Computed values

formula, symmetry, case, theory, remark, result, measured
ordered GeSe₀.₅Te₀.₅, "R3m, no. 160", R3m order with 55% unlike pairs, vdW-DF2, doubtful: it includes the strain energy of another functional's geometry, formation energy per atom -0.11 eV per atom, -
Mg₆Pd₈BiAs, "P2/m, no. 10", -, MS-B86bl, doubtful: it includes the strain energy of another functional's geometry, formation energy per atom -0.63 eV per atom, -
β-CuCNS, "R3m, no. 160", -3% biaxial strain in the (10-10) plane, GLLB-SC, -, calculated smallest direct gap 3.847 eV, "CuCNS (rhombohedral beta-CuCNS, R3m): smallest direct gap 3.84 eV (film, UV-vis absorption)"
ordered Ba₁.₅Ca₀.₅Ag₂SeTeF₂, "I4mm, no. 107", +1.6% biaxial strain in the (001) plane, r2SCAN, -, strain energy 1.895 meV per atom; mean in-plane normal stress in the tension-positive convention 0.862 GPa, -
Ca8Bi3SbO2, Amm2, -, r2SCAN, -, formation energy per atom -1.77 eV per atom, -
HfZr₂PdNi₃Sb₄, "Pm, no. 6", -, SevenNet-l3i5 (machine-learned potential), -, bulk modulus B0 96 GPa, -
BAlAs₂, "P3m1, no. 156", -, HSE06, -, volume per atom 18.0 A^3/atom, -
ordered Ga₀.₅Al₀.₅Te₀.₃₇₅Se₀.₁₂₅S₀.₅, "P3m1, no. 156", -, HSE06+D3, doubtful, directional harmonic mean hole mass ⟨1/mh*⟩⁻¹ 0.283 m₀, -
WMo₂, "P1̄, no. 2", at 5 GPa, WC, -, "near-Fermi-level density of states (DOS, window half-width ≈ 0.2 eV) 0.572 states/eV per atom", -
MnTiVS₄, "Cm, no. 8", -, r2SCAN, doubtful: it includes the strain energy of another functional's geometry, formation energy per atom -1.16 eV per atom, -
ordered MgS₀.₁₂₅Se₀.₈₇₅, "P3m1, no. 156", -4.5% biaxial strain in the (0001) plane, PBEsol, -, directional harmonic mean hole mass ⟨1/mh*⟩⁻¹ 0.631 m₀; strain energy 26.59 meV per atom; mean in-plane normal stress in the tension-positive convention -3.833 GPa, -
chalcopyrite copper aluminum ditelluride, -, -2.25% uniaxial strain along [001], r2SCAN, -, electron effective mass 0.45 m₀, -
C4H12CuN2O4, P21/c, -, mTASK, "doubtful: the run may have ended in a false, metastable or unconverged electronic or spin state", directional harmonic mean hole mass ⟨1/mh*⟩⁻¹ 6.037 m₀; largest single-site spin moment (m_max) 0.634 μ_B, -
Ga₂Se₃ (gallium(III) selenide), "P6₁, no. 169", -, r2SCAN, -, electron effective mass 0.18 m₀, -
Y₆AsBi₃Sb₂, "C2, no. 5", +3% uniaxial strain along [100], TASK, -, "near-Fermi-level density of states (DOS, window half-width ≈ 0.4 eV) 0.075 states/eV per atom", -
CrW₂CN₂, "I4/mmm, no. 139", -, PBEsol, -, bulk modulus B0 359 GPa, -